Calculated properties

FeKSe₂ (#119)
functional: r2SCAN
atomic volume: 25.8 Å^3/atom

Br₂F₂NaSb (#2)
functional: r2SCAN
atomic volume: 22.5 Å^3/atom

Th2BP (R-3m)
functional: r2SCAN
atomic volume: 23.8 Å^3/atom

BNZn₈ (#156)
functional: r2SCAN
atomic volume: 14.5 Å^3/atom

CdO₆Si₂Sr (#15)
functional: r2SCAN
atomic volume: 12.7 Å^3/atom

Cd₅O₇Rb₄ (#15)
functional: r2SCAN
atomic volume: 19.0 Å^3/atom

NiSn₃Sr (#107)
functional: r2SCAN
atomic volume: 24.5 Å^3/atom
experimental value: volume = 24.44 Å³/atom (diffraction)

FeGaSe₄Tl₂ (#121)
functional: r²SCAN+rVV10
atomic volume: 25.6 Å^3/atom

AgBr₄K₃ (#160)
functional: r²SCAN+rVV10
atomic volume: 34.0 Å^3/atom

Au₂KZn₃ (#191)
functional: LDA
atomic volume: 18.9 Å^3/atom

Cl₂N₂Nb₄P (#160)
functional: PBE
atomic volume: 16.5 Å^3/atom

CrMgN₂ (#166)
functional: r2SCAN
atomic volume: 9.2 Å^3/atom

Li3InH (Pm-3m)
functional: PBE
atomic volume: 14.4 Å^3/atom

AuLi₃Sn (#160)
functional: r²SCAN+rVV10
atomic volume: 16.3 Å^3/atom

Cu6Sb (P4/mmm)
functional: PBEsol
atomic volume: 13.7 Å^3/atom

AgLuS2 (R3m)
functional: r²SCAN+rVV10
atomic volume: 22.2 Å^3/atom

AgCdAl8 (P-3m1)
functional: r2SCAN
atomic volume: 16.6 Å^3/atom

BaMoO₅Sr (#33)
functional: r2SCAN
atomic volume: 14.4 Å^3/atom

PSSc₂ (#166)
functional: r2SCAN
atomic volume: 18.3 Å^3/atom

Be₃FeSi₂Ti₃ (#189), non-spin-polarized
functional: r2SCAN
atomic volume: 12.3 Å^3/atom

LaMgTl (P-62m)
functional: r2SCAN
atomic volume: 28.6 Å^3/atom
experimental value: volume = 28.07 Å³/atom (diffraction)

PbSi3O8 (Immm)
functional: r2SCAN
atomic volume: 9.3 Å^3/atom

N₄Th₃ (#166)
functional: r²SCAN+rVV10
atomic volume: 16.8 Å^3/atom
experimental value: volume = 16.94 Å³/atom (diffraction)

In4NbMoS4 (P-6m2)
functional: vdW-DF3-opt2
atomic volume: 21.8 Å^3/atom

In₃Th₅ (#140)
functional: r2SCAN
atomic volume: 31.0 Å^3/atom

K2Li2SiSe4 (P2/c)
functional: r2SCAN
atomic volume: 25.5 Å^3/atom

LiLu(CN2)2 (C2/m)
functional: HSE06
atomic volume: 12.5 Å^3/atom

F₂HPr (#139)
functional: r2SCAN
atomic volume: 11.7 Å^3/atom

NaLi5Sn2 (I-42d)
functional: r2SCAN
atomic volume: 19.8 Å^3/atom

ordered KGa₀.₅Al₀.₅Te₂ (#121)
functional: r²SCAN+rVV10
atomic volume: 31.6 Å^3/atom

Al₂HgS₄ (#82)
functional: HSE06+D3
atomic volume: 21.6 Å^3/atom
experimental value: volume = 22.07 Å³/atom (diffraction)

Cl₆KSb (#166)
functional: r²SCAN+rVV10
atomic volume: 27.8 Å^3/atom